crystal & symmetry & system & method & remark & result & measured \\
\hline
BeCdSSe & R3m & - & DFT-PBEsol & - & average electron effective mass 0.18 m_e & - \\
HfSnSi2O8 & I-4m2, tetragonal & - & SevenNet-0 (machine-learned potential) & - & volume 11 A^3/atom & - \\
Ge5Sn7 & Pmm2, orthorhombic & - & AM05 & - & density of states within about 0.4 eV of the Fermi energy 0.087 states/eV per atom & - \\
cesium copper oxide (CsCuO) & Cmcm, orthorhombic & - & DFT-PBEsol & doubtful & cell parameter along the b axis 10.40 Å & a = 5.899, b = 10.238, c = 5.086 Å (diffraction, on the paper's own axes) \\
InAlN2 & P3m1 & +0.75% biaxial strain in the (0001) plane & DFT (LDA) & - & lowest optical phonon frequency at Γ (imaginary shown as negative) 147.3 cm-1 & - \\
InSe & - & sheet, +1.2% biaxial strain in its plane & rSCAN & - & average electron effective mass 0.19 m_e & - \\
8H-SiC & P63mc & +1.5% uniaxial strain along [11-20], other dimensions held & hybrid DFT (HSE06) & - & computed smallest direct gap 3.835 eV & unstrained SiC (cubic, F-43m): smallest direct gap 6.0 eV (300 K) \\
TiGeC2 & P6_3mc, hexagonal & constrained to the TiSiC2 lattice & DFT (r2SCAN) & - & computed smallest direct gap 1.593 eV & - \\
ordered In0.75Ga0.25Te0.25Se0.75 & P3m1, trigonal & under 1 GPa & PET-OMat-S+D3(BJ) (machine-learned potential) & - & lowest optical phonon frequency at Γ (imaginary shown as negative) 20.02 cm-1 & - \\
WZrSSe3 & P3m1 & - & GFN1-xTB (tight binding) & doubtful: it relaxed to a cell whose proportions differ from the given one's by over 8% & elastic modulus C33 73.02 GPa; elastic modulus C44 6.98 GPa & - \\
wurtzite CdTe & P6_3mc, hexagonal & (0001) in-plane biaxial strain of -3%, no out-of-plane cell relaxation & HSE06@PBE & - & computed energy band gap 1.4 eV & CdTe (P63mc): band gap 1.47 eV (film, UV-Vis absorption) \\
beta-Si3N4 & - & initialized in the P63 phase & PBE+D3 & doubtful: it includes the strain energy of another functional's geometry & ΔH_f -1.2 eV per atom & formation enthalpy -828 kJ/mol (powder, 298.15 K, fluorine combustion calorimetry) \\